DFT results

- orthorhombic ordered NbAs0.5P0.5 (space group Pmc2_1): hybrid DFT (HSE06) volume per atom 17 Å^3/atom
- tetragonal EuAgSn3 (space group I4mm): DFT (r2SCAN) wavenumber of the lowest-lying optical phonon at the Brillouin zone centre (negative if imaginary) 35.12 cm-1
- rhombohedral ScInS2 (space group R-3m): DFT (LDA) (remark: doubtful: it includes the strain energy of another functional's geometry) E_form -1.4 eV atom⁻¹
- cubic ordered Mg0.75Hg0.25S (space group P-43m), -0.75% uniaxial strain along [001]: DFT (LDA) calculated Eg (direct) 1.959 eV
- rock-salt InAs (space group Fm-3m), -2% biaxial strain in the (001) plane: vdW-DF3-opt2 calculated band gap 0.0 eV [experimental value: unstrained InAs (sphalerite, F-43m): band gap = 0.36 eV (at Γ)]
- Mg3ZnO4 (space group P4/mmm): AM05 E_form -2.4 eV atom⁻¹
- Ta5Ru (space group Cmmm), +3% uniaxial strain along [100]: HISS volume per atom 17 Å^3/atom
- monoclinic InGaAl4P2As4 (space group Cm), +3% biaxial strain in the (100) plane: GFN1-xTB (tight binding) volume per atom 23 Å^3/atom
- tetragonal Mg2CuAgSb2 (space group P-4m2): hybrid DFT (HSE06) calculated band gap 0.0 eV
- Ba4ZnCdAs4 (space group Cm): DFT (LDA) (remark: doubtful: it includes the strain energy of another functional's geometry) E_form -1.0 eV atom⁻¹
- trigonal Zr4TiVN6 (space group P3m1): DFT (PBEsol) calculated band gap 0.0 eV
- orthorhombic Ag2TiSeTe2 (space group Cmc2_1): DFT (r2SCAN) (remark: without LO-TO splitting) maximum zone-center phonon frequency (no LO-TO splitting) 308 cm-1
- CdN6 (space group C2), +2.4% uniaxial strain along [100], other dimensions held: SevenNet-l3i5+D3(BJ) (machine-learned potential) energy relative to the unstrained structure 1.105 meV per atom, σ (uniaxial, tension positive) 1.030 GPa
- chalcopyrite CdSiAs2: HISS calculated band gap 1.9 eV [experimental value: band gap = 1.55 eV]
- cubic CaYAgIn (space group F-43m): OFR2 average DOS within approximately ±0.2 eV of the Fermi level 0.515 states/eV per atom, mean carrier speed at the Fermi energy 5.630 10⁵ m/s
- tetragonal GeSe2 (space group I-42d), -3% biaxial strain in the (110) plane: DFT (PBEsol) (remark: without LO-TO splitting) maximum zone-center phonon frequency (no LO-TO splitting) 296 cm-1